Calculated properties

With r2SCAN, we obtain for Ga$_{2}$AlAs$_{3}$ in I-4m2 (at 0.5 GPa) (remark: without LO-TO splitting) a highest Γ-point phonon frequency of 384 cm^-1. With HISS, we obtain for FeSb$_{2}$ in I4/mcm (remark: without LO-TO splitting) a highest Γ-point phonon frequency of 157 cm^-1. When FeSb2 (orthorhombic Pnnm) is measured, the highest zone-centre phonon is 276.9 cm⁻¹ (single crystal, 5 K, infrared reflectance). Calculations on SrRuO$_{3}$ in I4/mcm (-2% uniaxial strain along [001]) with MACE-MPA-0 (machine-learned potential) (remark: without LO-TO splitting) yield a highest Γ-point phonon frequency of 638 cm^-1. With PET-OMat-S (machine-learned potential), we obtain for NbFeCoSi in F-43m (remark: without LO-TO splitting) a highest Γ-point phonon frequency of 279 cm^-1.